First-principles data

[revTPSS] tetraboron carbide [Cm]: bulk modulus B_0 = 242 GPa; vs experimental value: B4C (rhombohedral, R-3m): bulk modulus 254 GPa (298 K)
[PBEsol] η-Ti4Ni2O: stiffness matrix element C33 = 280 GPa, stiffness matrix element C44 = 71.9 GPa, stiffness matrix element C66 = 71.9 GPa
[r2SCAN with its own U and V] palladium thiophosphate [P-3m1], at the r2SCAN+rVV10 geometry: calculated VBM–CBM gap = 2.43 eV; vs experimental value: band gap 2.12 eV
[revPBE] disodium sulfite [P-3]: enthalpy of formation = -1.54 eV per atom; vs experimental value: formation enthalpy -1100.8 kJ/mol (298 K)
[PBE+D3] trinickel boride [Pnma]: volume per atom = 9.2 Å3/atom; vs experimental value: volume 9.48 Å³/atom (293 K, diffraction)
[rev-vdW-DF2] C15 CaAl2 [Fd-3m]: bulk modulus B_0 = 58 GPa; vs experimental value: bulk modulus 47 GPa
[r²SCAN] GdC2 [I4/mmm]: lattice parameter along the a axis = 3.724 angstrom, unit cell dimension c = 6.263 angstrom; vs experimental value: a = 3.718, c = 6.275 Å (α, tetragonal CaC2 type)
[PBE] CePt [Cmcm]: lattice parameter along the a axis = 3.861 angstrom, unit-cell edge length b = 11.135 angstrom, unit cell dimension c = 4.408 angstrom; vs experimental value: a = 3.884, b = 10.845, c = 4.516 Å (diffraction, on the paper's own axes)
[PBE0] Sb5O7I [P21/c]: lattice parameter along the a axis = 6.930 angstrom, unit-cell edge length b = 13.198 angstrom, unit cell dimension c = 13.724 angstrom, β = 121.40 °
[HSE06] C14 LaOs2: volume per atom = 18.9 Å3/atom; vs experimental value: LaOs2 (Fd-3m): volume 19.29 Å³/atom (diffraction)
[r2SCAN+D4] Sr5Nb4O15 [P-3c1]: ε(0) = 59.8; vs experimental value: static permittivity 40 (polycrystal, 93% dense, microwave resonator)
[PBE+D3] potassium enneahydridorhenate [P-62m]: volume per atom = 11.6 Å3/atom; vs experimental value: volume 12.30 Å³/atom (diffraction)
[PBE+U] Bi2MnTe4 [R-3m]: stiffness matrix element C33 = 9.6 GPa, stiffness matrix element C44 = 6.3 GPa, stiffness matrix element C66 = 19.0 GPa
[r2SCAN0] L12 FePd3 [Pm-3m]: enthalpy of formation = -0.35 eV per atom; vs experimental value: formation enthalpy -63.99 kJ/mol (high-temperature direct synthesis calorimetry)
[vdW-DF2] cristobalite-type boron orthophosphate [I-4]: calculated VBM–CBM gap = 6.96 eV
[PBE+D3] monoclinic potassium ytterbium double tungstate: enthalpy of formation = -2.45 eV per atom